| Compound | Space group | Case | observed | Method | Remark | Result |
|---|---|---|---|---|---|---|
| NbW | Cmmm | pressurized to 12 GPa | - | r²SCAN+SOC | - | computed energy gap 0.00 eV |
| MgH$_2$ | Imma | starting from the Imma phase | MgH2 (P42/mnm): volume = 10.27 Å³/atom (diffraction) | LAK | - | volume per atom 16.4 Å^3/atom |
| CdSnO$_2$ | Cmc2$_1$ | - | - | LAK | doubtful: it includes the strain energy of another functional's geometry | formation energy per atom -1.34 eV per atom |
| Al4P3As | Pm | +1.5% biaxial strain in the (100) plane, other dimensions held | - | DFT-PBEsol | - | strain energy E$_s$ 5.582 meV atom⁻¹; direction-averaged in-plane stress σ$_{ip}$ (positive for tension) 2.820 GPa |
| Zn2SeTe | R3m | - | - | PET-MAD-S 1.6 (machine-learned potential) | without LO-TO splitting | highest Γ-point phonon frequency 208 1/cm |
| InGaAsSb | Pmm2 | (100) in-plane biaxial strain of +1.6% | - | DFT-PBEsol | - | volume per atom 29.0 Å^3/atom |
| WTa$_5$N$_6$ | C2/m | - | - | MACE-MPA-0 (machine-learned potential) | without LO-TO splitting | highest Γ-point phonon frequency 484 1/cm |
| Ta$_2$NbSbO$_{10}$ | Pm | uniaxial [100] strain of +1% | - | DFT-PBE | - | computed energy gap 1.09 eV |
| PbGeSSe | R3m | - | - | mBJ | - | average electron effective mass 0.18 m0 |
| osbornite (TiN) | - | uniaxial [110] strain of +1% | - | DFT-PBEsol | - | frequency of the lowest Γ-point optical mode (negative values denote imaginary frequencies) 523.1 1/cm |
| Pd$_2$MnPt$_3$Ni$_2$ | Cmmm | - | - | LDA (VWN) | - | DOS within ~0.2 eV of E$_F$ 1.442 states/eV per atom; spin polarization near E$_F$ -15.07 %; largest local magnetic moment (spin contribution) 3.275 Bohr magnetons |
| ScGaN2 | R-3m | - | - | DFT-PBEsol | without LO-TO splitting | highest Γ-point phonon frequency 637 1/cm |
| LaInPb | I4$_1$md | - | - | SevenNet-0 (machine-learned potential) | - | volume per atom 32.1 Å^3/atom |
| H$_4$NiO$_2$BrCl | Cm | - | - | MS2 | doubtful | hole effective mass m$_h$* harmonically averaged over directions 1.230 m0 |
| CuInW$_2$O$_8$ | C2/c | [001]–[010] shear strain: +2.25% | - | DFT-PBEsol | - | hole effective mass m$_h$* harmonically averaged over directions 1.586 m0; strain energy E$_s$ 1.205 meV atom⁻¹; τ 1.477 GPa |
| antifluorite Li$_2$O | - | (001) in-plane biaxial strain of +3.6% | - | DFT-PBE | - | strain energy E$_s$ 12.70 meV atom⁻¹; direction-averaged in-plane stress σ$_{ip}$ (positive for tension) 6.983 GPa |
| LiBaGaF6 | P-31c | +1% uniaxial strain along [0001] | - | DFT-PBE | - | volume per atom 15.3 Å^3/atom |
| TaRuO$_4$ | P2$_1$/c | uniaxial ε_[001] = +3.6%, ε$_⊥$ = 0 | - | DFT-PBEsol | - | computed energy gap 0.00 eV |
| MnNiAl2 | P4/mmm | - | - | DFT-PBEsol | - | formation energy per atom -0.45 eV per atom |
| TiSn3O8 | C222 | - | - | DFT-PBE | - | volume per atom 13.7 Å^3/atom |
| C15 ZrV2 | Fd-3m | +2.4% biaxial strain in the (001) plane, other dimensions held | - | MACE-MPA-0 (machine-learned potential) | - | strain energy E$_s$ 13.36 meV atom⁻¹; direction-averaged in-plane stress σ$_{ip}$ (positive for tension) 5.023 GPa |
| LaYAl$_2$O$_6$ | P4/mmm | - | - | DFT-PBEsol | - | average electron effective mass 0.50 m0 |
| TiTaN$_2$ | P3m1 | (0001) in-plane biaxial strain of +0.8% | - | DFT-r2SCAN | - | DOS within ~0.2 eV of E$_F$ 0.664 states/eV per atom; Fermi velocity averaged over the Fermi surface 2.856 10⁵ m/s; strain energy E$_s$ 1.252 meV atom⁻¹; direction-averaged in-plane stress σ$_{ip}$ (positive for tension) 2.280 GPa |
| CdGeCl$_6$ | - | 2D sheet, constrained to the CdSiCl$_6$ lattice | - | HSE06+D3(BJ) | - | E$_{vac}$ − E$_{CBM}$ 4.81 eV |